anisotropic Eliashberg theory in r2SCAN gives ScW2C3 [R-3m] an anisotropic Eliashberg Tc (r2SCAN) of 15.8 K.
anisotropic Eliashberg theory in r2SCAN gives ordered Cu3Ge0.5Si0.5 [Fm-3m] an anisotropic Eliashberg Tc (r2SCAN) of 0.0 K.
anisotropic Eliashberg theory in r2SCAN predicts that ErTi2Pt9 [P4/mmm] has an anisotropic Eliashberg Tc (r2SCAN) of 0.0 K.
anisotropic Eliashberg theory in r2SCAN predicts that ScTa4C4 [I4/m] has an anisotropic Eliashberg Tc (r2SCAN) of 0.0 K.
anisotropic Eliashberg theory in r2SCAN gives Li3B4C4 [P2/m] an anisotropic Eliashberg Tc (r2SCAN) of 61.6 K.
anisotropic Eliashberg theory in r2SCAN gives Mo6IrGe [Pm-3] an anisotropic Eliashberg Tc (r2SCAN) of 0.3 K.
anisotropic Eliashberg theory in r2SCAN predicts that NdZn3Pb [I4mm] has an anisotropic Eliashberg Tc (r2SCAN) of 0.1 K.
anisotropic Eliashberg theory in r2SCAN predicts that SrPt2Si [R-3m] has an anisotropic Eliashberg Tc (r2SCAN) of 1.6 K.
anisotropic Eliashberg theory in r2SCAN gives aluminum diboride (AlB2) [P6/mmm] an anisotropic Eliashberg Tc (r2SCAN) of 4.2 K.
anisotropic Eliashberg theory in r2SCAN predicts that TiV9W2Si4 [P-4m2] has an anisotropic Eliashberg Tc (r2SCAN) of 15.0 K.
anisotropic Eliashberg theory in r2SCAN gives ZrNb7 [R-3m] an anisotropic Eliashberg Tc (r2SCAN) of 20.4 K.
anisotropic Eliashberg theory in r2SCAN gives LiCu2Ge [Fm-3m] an anisotropic Eliashberg Tc (r2SCAN) of 0.2 K.
anisotropic Eliashberg theory in r2SCAN gives HfNb5 [P-3m1] an anisotropic Eliashberg Tc (r2SCAN) of 19.5 K.
anisotropic Eliashberg theory in r2SCAN predicts that Hf6CO [P-31c] has an anisotropic Eliashberg Tc (r2SCAN) of 0.0 K.
anisotropic Eliashberg theory in r2SCAN predicts that Ti4GeSi3 [P21/m] has an anisotropic Eliashberg Tc (r2SCAN) of 0.0 K.
anisotropic Eliashberg theory in r2SCAN predicts that tin monophosphide (SnP) [I4mm] has an anisotropic Eliashberg Tc (r2SCAN) of 0.2 K. When SnP (Fm-3m) is measured, the superconducting temperature is 2.8 K.